Simulation summary

Compound & Space group & Method & Lattice constant a [Å] & Lattice constant c [Å] & observed \\
\hline
Ho7Co4InGe12 & P4/m & DFT (PBE) & 10.35 & 4.192 & a = 10.357, c = 4.154 Å (293 K, diffraction) \\